DFT results

As measured, unstrained URhAl (ZrNiAl type, P-62m) has an ordered moment of 0.94 μB (for U, polarized neutron diffraction).
Q: What does HISS give for hexagonal U-Rh-Al compound URhAl (P6̄2m) (+1.5% [0001] uniaxial strain)?
A: The mean density of states in a window of roughly ±0.2 eV centred on EF is 0.433 states/eV per atom, the DOS spin polarization near EF is 7.25 % and the highest spin magnetic moment among all atomic sites is 1.978 μB.

Q: What does LDA give for orthorhombic cobalt nickel silicide Co₂Ni₃Si₁₀ (Immm) ((001) in-plane biaxial strain of +2.4%, no out-of-plane cell relaxation)?
A: The mean density of states in a window of roughly ±0.4 eV centred on EF is 0.210 states/eV per atom.

Q: What does r2SCAN give for orthorhombic hafnium titanium vanadium oxide HfTi₂VO₈ (C222) (+0.8% (100) biaxial strain)?
A: The highest spin magnetic moment among all atomic sites is 0.940 μB, the ΔE vs. the undeformed cell is 0.893 meV/atom and the ⟨σ∥⟩ (tension positive) is 1.695 GPa.

Q: What does mBJ give for rhombohedral magnesium scandium bismuth oxide Mg₂ScBiO₆ (R3)?
A: The calculated minimum direct band gap is 3.209 eV.

Task: estimate the BEEF-vdW result for monoclinic TaMoRu₂Ni₂Si₆ (Cm).
Answer: calculated band-gap energy 0.00 eV

Q: What does rVV10 give for monoclinic C₈H₆Te₂ (P2₁/c)?
A: The Voigt–Reuss–Hill shear modulus is 5.62 GPa, the polycrystalline Young's modulus (Hill) is 14.71 GPa and the VRH Poisson's ratio is 0.309.

Q: What does SevenNet-0 (machine-learned potential) give for hexagonal Y-Pt-Hg compound Y₃Pt₂Hg₃ (P6̄2m)?
A: The E_f is -0.84 eV atom⁻¹.

Measurements on unstrained CH4N2S (Pnma) find a volume of 11.27 Å³/atom (diffraction).
Q: What does r2SCAN+D3(BJ) give for thiourea (CH₄N₂S) (Pnma) (-1.2% [001] uniaxial strain)?
A: The V/N is 10.4 A^3/atom.

Task: estimate the LDA result for cubic sodium tungsten fluoride NaWF₆ (Fm3̄m).
Answer: calculated band-gap energy 0.00 eV

Q: What does SCAN+rVV10 give for orthorhombic Co-Ag-Ru compound Co₂Ag₃Ru₃ (Amm2) (remark: doubtful: it includes the strain energy of another functional's geometry)?
A: The E_f is 0.47 eV atom⁻¹.

Q: What does r2SCAN give for orthorhombic chromium ruthenium phosphide CrRuP (Pnma) (+0.8% (001) biaxial strain)?
A: The highest spin magnetic moment among all atomic sites is 3.305 μB, the ΔE vs. the undeformed cell is 1.650 meV/atom and the ⟨σ∥⟩ (tension positive) is 2.580 GPa.

Task: estimate the LDA result for Ag2CuIn4 (C2/m).
Answer: calculated band-gap energy 0.00 eV

Q: What does PBEsol give for ScMnSe3 (Pnma)?
A: The mean density of states in a window of roughly ±0.4 eV centred on EF is 0.399 states/eV per atom, the DOS spin polarization near EF is 21.52 % and the highest spin magnetic moment among all atomic sites is 3.549 μB.

Task: estimate the r2SCAN result for orthorhombic Mg-Pt compound Mg₅Pt₃ (Cmmm).
Answer: mean density of states in a window of roughly ±0.2 eV centred on EF 0.294 states/eV per atom

Task: estimate the PBEsol result for orthorhombic zinc iron oxide ZnFeO₂ (Pmmm).
Answer: theoretical density 6.576 g cm⁻³, average nearest-neighbor distance 2.132 Å, unit-cell edge length a 2.914 Å, length of lattice vector b 3.114 Å, cell parameter along the c axis 4.264 Å and mean Fe-site bond distance (CN = 6) 2.132 Å

Task: estimate the MACE-MPA-0 (machine-learned potential) result for rhombohedral Hf₅CN₄ (R3̄m).
Answer: Voigt–Reuss–Hill shear modulus 150.4 GPa, polycrystalline Young's modulus (Hill) 381.3 GPa, elastic constant C11 474.5 GPa, elastic constant C12 173.4 GPa, elastic constant C13 182.3 GPa and elastic constant C33 438.6 GPa